Calculated properties

At the LDA level, La3Cu3Sb4 (I-43d) (+1.5% biaxial strain in the (110) plane, other dimensions held) shows a theoretical minimum vertical band gap of 0.233 eV.
According to DD-r2SCANH, Sc2Ti2O7 (No. 227) (at 16 GPa) has a theoretical minimum vertical band gap of 4.176 eV.
At the DD-r2SCANH level, C26H26S2 (P-1) (at 1 GPa) shows a theoretical minimum vertical band gap of 3.915 eV.
According to HSE06, Zn4STe3 (No. 160) has a theoretical minimum vertical band gap of 1.429 eV.
According to GLLB-SC, Li2SiO3 (lithium metasilicate) (No. 36) has a theoretical minimum vertical band gap of 9.263 eV.
At the N12-SX level, BaMgAg2Nb2O8 (No. 147) shows a theoretical minimum vertical band gap of 4.227 eV.
According to PBEsol, LuPO4 (lutetium orthophosphate) (No. 125) has a theoretical minimum vertical band gap of 4.697 eV. Experiment gives LuPO4 (I41/amd) an optical gap of 8.6 eV (host exciton creation energy).
According to DD-r2SCANH, C4H9NO2Se (No. 2) (-0.5% uniaxial strain along [010]) has a theoretical minimum vertical band gap of 6.960 eV.
At the HSE06 level, MgS (magnesium sulphide) (No. 156) shows a theoretical minimum vertical band gap of 4.527 eV.
At the PBEsol level, MgGaF5 (No. 15) shows a theoretical minimum vertical band gap of 5.236 eV.
According to HSE06@PBE, Sr2SbTaO6 (No. 225) (at 6 GPa) has a theoretical minimum vertical band gap of 2.154 eV.
At the r2SCAN50+SOC level, KLiCdO2 (No. 12) shows a theoretical minimum vertical band gap of 5.733 eV.
According to r2SCAN, Sr3As2 (strontium arsenide) (No. 167) has a theoretical minimum vertical band gap of 1.283 eV.
According to HSE06, CsNa2VO4 (I-42m) has a theoretical minimum vertical band gap of 5.435 eV.
According to r2SCAN+D3(BJ), Sr2TeI2 (No. 166) has a theoretical minimum vertical band gap of 3.694 eV.
At the HSE06 level, ScInAl2N4 (Cmmm) (at 3 GPa) shows a theoretical minimum vertical band gap of 3.799 eV.